DFT results

GGA-PBEsol run on AgCuSnSe3 (Cm), +0.75% uniaxial strain along [100] finished: computed band gap Eg = 0.00 eV
HSE06@PBE run on Mg2AsI (R3m), under uniaxial strain of -1.5% in the [11-20] direction finished: computed band gap Eg = 1.45 eV
LAK run on ScPb2TaO6 (P4/mmm) finished: computed band gap Eg = 2.68 eV
rev-vdW-DF2 run on Ti2CuAl (Cmmm), under uniaxial strain of +3.6% in the [100] direction finished: computed band gap Eg = 0.00 eV
GGA-PBE run on Zr3TiO8 (I-42m), biaxial ε∥ = +2%, (110) plane finished: computed band gap Eg = 3.42 eV
r2SCAN+rVV10 run on MnFeCoNi (Pmm2), biaxial ε∥ = -0.8%, (001) plane finished: computed band gap Eg = 0.00 eV
LDA run on Ti3GeO8 (Pm) finished: computed band gap Eg = 2.75 eV
GGA-PBE run on Ga2TiO5 (C2/c), +0.8% uniaxial strain along [010] finished: computed band gap Eg = 2.27 eV
GGA-PBEsol run on TaSiC2 (P6_3mc), under uniaxial strain of +4.5% in the [1-100] direction finished: computed band gap Eg = 0.00 eV
HSE06@PBE run on Pb2AlTaO6 (P4/mmm) finished: computed band gap Eg = 2.91 eV
GGA-PBEsol run on perovskite cadmium metastannate finished: computed band gap Eg = 0.83 eV [experiment: band gap 3.0 eV (powder)]
HSE06@PBE run on Ga2AlN3 (P3m1) finished: computed band gap Eg = 3.65 eV [experiment: Ga2AlN3 (alloy, P63mc): band gap 4.09 eV (film, photoluminescence peak)]
WC run on cubic lanthanum cobalt oxide, at 10 gigapascals finished: computed band gap Eg = 0.00 eV [experiment: LaCoO3 (rhombohedral distorted perovskite, R-3c) at ambient pressure: band gap 0.6 eV]
LDA run on Ba3CaBr8 (Pm-3m) finished: computed band gap Eg = 3.56 eV
GGA-PBEsol run on TiMoN (I41md), -2.4% uniaxial strain along [100] finished: computed band gap Eg = 0.00 eV
HSE06@PBE run on Cs2Cd2Cl3Br3 (Pmm2) finished: computed band gap Eg = 2.17 eV
HSE06@PBE run on LaYAl2O6 (Imm2), under uniaxial strain of -4.5% in the [001] direction finished: computed band gap Eg = 6.07 eV
PBE+D3(BJ) run on zinc-blende carborundum finished: computed band gap Eg = 1.38 eV [experiment: band gap 2.3 eV]
PBE0@PBE run on petedunnite (CaZnSi2O6) (C2/c) finished: computed band gap Eg = 7.24 eV
r2SCAN+SOC run on Th2InH4 (I4/mcm), on the lattice of Th2AlH4 finished: computed band gap Eg = 0.00 eV
r2SCAN+D3(BJ)-ATM+SOC run on RbLaS2 (R-3m) finished: computed band gap Eg = 2.96 eV [experiment: RbLaS2 (R-3m): band gap 3.84 eV (doped, band edge in photoluminescence excitation)]
LDA run on tin(IV) sulfide (SnS2) (I-42d) finished: computed band gap Eg = 1.36 eV [experiment: SnS2 (P-3m1): band gap 2.31 eV]
r²SCAN run on Ge2SSe (Pmn2_1) finished: computed band gap Eg = 0.96 eV [experiment: Ge2SSe (alloy, Pnma): band gap 1.28 eV (optical absorption)]
GGA-PBE run on MoSeTe, freestanding sheet, uniaxially strained by +3% along a shortest lattice vector, transverse dimensions unchanged finished: computed band gap Eg = 1.12 eV
B3LYP run on Ba2ZrTiO6 (Pmm2), at 6 GPa finished: computed band gap Eg = 4.13 eV [experiment: Ba2ZrTiO6 (alloy, Pm-3m) at ambient pressure: band gap 3.3 eV (diffuse reflectance)]
HSE run on KBiZr2O6 (Pmm2) finished: computed band gap Eg = 4.57 eV
HSE06@PBE run on CO2 (P3221) finished: computed band gap Eg = 8.56 eV
GGA-PBE run on Ta3VO10 (Pm), at 2 GPa finished: computed band gap Eg = 0.68 eV
GW (G0W0 from PBE) run on zinc-blende SiGe (F-43m) finished: computed band gap Eg = 1.01 eV [experiment: Si0.5Ge0.5 (alloy, amorphous): optical gap 1.43 eV (film, hydrogenated a-Si,Ge:H, about 50 at.% Ge, magnetron sputtered, Tauc plot)]
HSE06+D3(BJ)-ATM run on BaSrTiSnO6 (F-43m), biaxial ε∥ = -4.5%, (001) plane finished: computed band gap Eg = 5.19 eV
HSE06@PBE run on Al4S3Se3 (P2/m), under uniaxial strain of -0.75% in the [100] direction finished: computed band gap Eg = 1.29 eV
r²SCAN run on MgZnO2 (I-42d), biaxial ε∥ = -0.5%, (100) plane finished: computed band gap Eg = 2.55 eV [experiment: Mg0.5Zn0.5O (alloy): band gap 4.5 eV (film)]